Computed values

Crystal & Symmetry & System & Theory & Remark & Result & lab value \\
\hline
ordered Cd$_{0.5}$Zn$_{0.5}$S & P3m1 & P3m1 site ordering, fraction of unlike pairs = 38% & PBEsol & doubtful: it includes the strain energy of another functional's geometry & configurational energy relative to the ordered P3m1 structure containing 25% unlike pairs -0.173 meV atom⁻¹ & - \\
Fe$_2$Ir$_3$Ni$_2$Pd & Pmm2 & - & PBE & not the ground state & net magnetization 0.94 Bohr magnetons per atom & - \\
MoS$_2$Se$_2$Ti & P3m1 & under biaxial strain of +3% in the (0001) plane & rVV10 & - & strain energy 21.19 meV atom⁻¹; average in-plane stress (tensile positive) 5.218 GPa & - \\
wurtzite beryllium monosulfide & - & - & PBE+D2 & - & computed minimum vertical band gap 5.128 eV & - \\
Li3TaSe2Te2 & F-43m & - & PBE & - & computed band gap 2.13 eV & - \\
Fe$_2$O$_6$RuSc & R3 & - & MS2 & - & net magnetization 0.10 Bohr magnetons per atom & - \\
GeHfPt & F$\bar{4}$3m & in the unit cell of TiPtGe & GW (G₀W₀@PBE) & - & computed minimum vertical band gap 2.875 eV & - \\
Al$_8$Co$_3$Ni$_4$Rh & P4/mmm & - & PET-OMat-S (machine-learned potential) & - & heat of formation -0.67 eV atom⁻¹ & - \\
CoGe$_4$NiPt$_2$ & Pm & +1.6% strain along [100], no Poisson relaxation & r2SCAN & - & density of states within about 0.2 eV of the Fermi energy 0.353 states/eV per atom; strain energy 2.872 meV atom⁻¹; tension-positive uniaxial stress 3.945 GPa & - \\
CoLa$_2$O$_4$ & I4/mmm & under biaxial strain of +1.2% in the (001) plane & PBEsol & - & lattice parameter a 3.811 Å; cell length c 12.55 Å; calculated density 7.300 g cm⁻³; mean distance to the closest neighbouring atom 2.119 Å; shortest O–neighbor distance in the first coordination shell 1.906 Å; longest O bond length in the first coordination shell 2.328 Å & - \\
Br$_6$SnZn & - & isolated sheet, under an in-plane biaxial strain of +2% & HSE06 & - & computed band gap 3.19 eV & - \\
AgCs$_2$F$_6$In & Fm$\bar{3}$m & in the unit cell of Cs$_2$NaInF$_6$ & PBEsol & - & computed band gap 1.85 eV & - \\
TaNbFe4In2 & R-3m & -1.2% biaxial strain in the (0001) plane & PBE+SOC & doubtful & density of states within about 0.2 eV of the Fermi energy 0.193 states/eV per atom & - \\
Al4P3As & I-42m & - & LDA & - & computed band gap 1.28 eV & - \\
In2GaAlAs4 & Pmm2 & - & GW (G₀W₀@PBE) & - & computed band gap 0.92 eV & - \\
ordered Zr$_{0.75}$Hf$_{0.25}$O$_2$ & Amm2 & - & SevenNet-0 (machine-learned potential) & - & volume per atom 11.6 Å3/atom & - \\
InAlAsSb & R3m & - & PBE+D3 & - & volume per atom 29.3 Å3/atom & - \\
MgMnSeTe & Pmm2 & - & LDA & not the ground state; without LO-TO splitting & maximum zone-center phonon frequency (no LO-TO splitting) 277 1/cm & - \\
rutile copper difluoride & P4$_2$/mnm & - & PBE & - & net magnetization 0.33 Bohr magnetons per atom & - \\
ClCuF & F$\bar{4}$3m & - & PBE & - & calculated density 4.419 g cm⁻³; mean distance to the closest neighbouring atom 2.433 Å; lattice parameter a 5.619 Å; mean Cu-site bond distance (CN = 8) 2.433 Å & - \\
CHf$_3$N$_5$Zr$_3$ & Cm & - & PET-MAD-S 1.6 (machine-learned potential) & - & volume per atom 11.9 Å3/atom & - \\
In2AlAsSb2 & Imm2 & - & PET-OMAD-S+D3(BJ) (machine-learned potential) & - & volume per atom 29.3 Å3/atom & - \\
S$_2$Sb$_2$Te & I4/mmm & pressurized to 3 GPa & r2SCAN & - & volume per atom 24.4 Å3/atom & - \\
C$_2$CrTa & P4/mmm & in the unit cell of TaMoC$_2$ & PBE & - & net magnetization 0.58 Bohr magnetons per atom & - \\
Ti3Co3GeSi2 & P-6 & - & MACE-MPA-0 (machine-learned potential) & - & isotropic shear modulus μ (Hill approximation) 75.16 GPa; Young's modulus (Voigt–Reuss–Hill average) 198.8 GPa; c$_{11}$ 264.7 GPa; c$_{12}$ 121.7 GPa; c$_{13}$ 165.9 GPa; c$_{33}$ 243.9 GPa & - \\
Rb6ScAlO6 & Cm & - & SevenNet-l3i5 (machine-learned potential) & - & lowest ω$_{opt}$(Γ) (< 0 if imaginary) 32.76 1/cm & - \\
Hf$_4$N$_7$Zr$_3$ & R$\bar{3}$m & uniaxial [0001] strain of -0.5% & PBEsol & - & volume per atom 11.5 Å3/atom & - \\
HfO$_6$PbTi$_2$ & P4/mmm & - & PBE+rVV10L & - & density of states within about 0.2 eV of the Fermi energy 0.662 states/eV per atom; degree of spin polarisation around E$_F$ 19.29 %; maximum site-projected spin moment 0.222 μB & - \\
ZrO2 & Pca21 & -0.5% biaxial strain in the (001) plane & PBE0@PBE & - & computed band gap 6.64 eV & ZrO2 (phase not stated): band gap = 5.8 eV (gate oxide) \\
ordered GaP$_{0.25}$As$_{0.25}$Sb$_{0.5}$ & P3m1 & in the unit cell of In$_4$PAsSb$_2$ & PET-MAD-S 1.6 (machine-learned potential) & - & c$_{44}$ 24.70 GPa; VRH Poisson's ratio 0.084; polycrystalline longitudinal elastic wave velocity v$_l$ 3.719 km/s; shear sound speed (polycrystalline) 2.507 km/s; Debye temperature from elastic constants 259.8 K & - \\
Sb & Pm-3m & at 1.5 GPa & RPBE & - & volume per atom 29.9 Å3/atom & Sb (Pm-3m) at ambient pressure: volume = 31.55 Å³/atom (diffraction) \\
tetragonal O$_3$PbV & - & (100)-layered antiferromagnetic order & PBE+D3(BJ) & - & net magnetization 0.00 Bohr magnetons per atom & - \\